Computed values

MnFe<sub>4</sub>Co<sub>2</sub>Pd (No. 139); DFT (PBEsol); volumetric mass density: 8.872 g/cc; mean NN distance: 2.481 Å; lattice parameter along the a axis: 5.731 Å; c-axis length: 5.728 Å; mean Pd-site bond distance (CN = 8): 2.481 Å
Ru<sub>21</sub>B<sub>6</sub>Sn<sub>2</sub> (No. 225); r2SCAN meta-GGA; volumetric mass density: 11.07 g/cc; mean NN distance: 2.288 Å; lattice parameter along the a axis: 11.33 Å; mean radius of the first coordination shell around the ruthenium site: 2.335 Å
BaRhCoSn2 (P4/nmm); r2SCAN meta-GGA; volumetric mass density: 7.960 g/cc; mean NN distance: 2.810 Å; lattice parameter along the a axis: 4.605 Å; c-axis length: 10.56 Å; mean Co-site bond distance (CN = 5): 2.635 Å
Ti2Cr2C3 (R-3m); r2SCAN meta-GGA (remark: doubtful: a missing or small moment may come from starting with too little spin, or none); volumetric mass density: 5.471 g/cc; mean NN distance: 2.044 Å; lattice parameter along the a axis: 2.957 Å; c-axis length: 28.34 Å; mean Cr-site bond distance (CN = 6): 2.060 Å
Mg<sub>3</sub>Pd<sub>4</sub>Al<sub>2</sub> (No. 164); r2SCAN meta-GGA; volumetric mass density: 6.620 g/cc; mean NN distance: 2.663 Å; lattice parameter along the a axis: 4.364 Å; c-axis length: 8.405 Å; mean Al-site bond distance (CN = 14): 2.880 Å
Sr<sub>2</sub>GeO<sub>2</sub>Se<sub>2</sub> (No. 12); r2SCAN meta-GGA; volumetric mass density: 5.160 g/cc; mean NN distance: 2.244 Å; lattice parameter along the a axis: 11.64 Å; b lattice parameter: 3.888 Å; c-axis length: 7.212 Å; β (conventional cell): 120.3 °
InB<sub>2</sub> (No. 191); DFT (PBEsol); volumetric mass density: 6.553 g/cc; mean NN distance: 2.112 Å; lattice parameter along the a axis: 3.129 Å; c-axis length: 4.077 Å; mean In-site bond distance (CN = 12): 2.724 Å
MoAl<sub>5</sub> (No. 182); r2SCAN meta-GGA; volumetric mass density: 4.222 g/cc; mean NN distance: 2.738 Å; lattice parameter along the a axis: 4.873 Å; c-axis length: 8.831 Å; min. NN distance for Mo: 2.736 Å; vs observed: a = 4.912, c = 8.86 Å (diffraction); MoAl5 (phase not stated): density 3.981 g/cm³ (X-ray)
Pt<sub>6</sub>CoSi<sub>7</sub> (No. 123); DFT (PBEsol); volumetric mass density: 12.43 g/cc; mean NN distance: 2.583 Å; lattice parameter along the a axis: 2.953 Å; c-axis length: 21.85 Å; mean radius of the first coordination shell around the platinum site: 2.707 Å
V<sub>2</sub>Al<sub>5</sub>Fe (No. 65); DFT (PBEsol); volumetric mass density: 4.316 g/cc; mean NN distance: 2.625 Å; lattice parameter along the a axis: 5.306 Å; b lattice parameter: 7.992 Å; c-axis length: 5.310 Å; mean Al-site bond distance (CN = 12): 2.714 Å
NiPtIr6 (P4/nmm); r2SCAN meta-GGA; volumetric mass density: 20.77 g/cc; mean NN distance: 2.675 Å; lattice parameter along the a axis: 3.831 Å; c-axis length: 15.33 Å; mean Ir-site bond distance (CN = 12): 2.710 Å
POI<sub>3</sub> (No. 31); HSE06+D3; volumetric mass density: 3.469 g/cc; mean NN distance: 2.036 Å; lattice parameter along the a axis: 11.79 Å; b lattice parameter: 6.151 Å; c-axis length: 5.644 Å; mean radius of the first coordination shell around the iodine site: 2.413 Å